DFT results

orthorhombic Cs2CoSiO4 (space group #36) | DFT (r2SCAN) | largest spin moment on one atom 2.610 μB
Cs2PtC2 (space group P-3m1) | DFT (PBE) (remark: without LO-TO splitting) | highest zone-center phonon frequency 1778 cm-1; vs experiment: highest zone-centre phonon = 1835 cm⁻¹ (powder, Raman)
InSe (indium selenide), 2D form, +1.6% uniaxial strain in its plane, at right angles to a shortest lattice vector | DFT (r2SCAN) | electron affinity 4.5 eV
orthorhombic Co4HfZrSi4 (cobalt hafnium zirconium silicide) (space group #65) | PET-OMat-S (machine-learned potential) | lowest optical phonon at the zone centre (negative if imaginary) 98.35 cm⁻¹
Pb3Zn2SeTe4 (space group C2/m), +1.6% uniaxial strain along [100] | PET-MAD-S 1.6 (machine-learned potential) | energy relative to the unstrained cell 0.386 meV/atom | uniaxial stress, positive in tension 0.233 GPa
rhombohedral Mn2NiAgSb2 (manganese nickel silver antimonide) (space group #160) | PET-OMat-S (machine-learned potential) | formation energy 0.0 eV/atom
tetragonal intermetallic RhCuAl2 (space group #99), +2% biaxial strain in the (001) plane | PET-MAD-S 1.6 (machine-learned potential) | volume 14 Å³/atom
orthorhombic Li2CrO4 (lithium chromium oxide) (space group #63) | DFT (PBEsol) | formation energy -2.0 eV/atom; vs experiment: Li2CrO4 (R-3): formation enthalpy = -331.9 kcal/mol, or -2.056 eV/atom (298 K)
tetragonal Ba2ZrPbO6 (barium zirconium lead oxide) (space group #123) | PW91 | calculated band gap 1.2 eV
orthorhombic CsPbBr2I (space group #38) | DFT (PBEsol) | lowest optical phonon at the zone centre (negative if imaginary) -26.76 cm⁻¹
tetragonal Ta3W2C5 (tantalum tungsten carbide) (space group #139), +0.8% biaxial strain in the (001) plane | DFT (PBE) | strain normal to the (001) plane -0.313 %
IrOTe (space group P3m1) | MACE-MPA-0 (machine-learned potential) | elastic constant C11 96.07 GPa | elastic constant C12 64.44 GPa | elastic constant C13 31.44 GPa | elastic constant C33 47.12 GPa | elastic constant C44 -8.80 GPa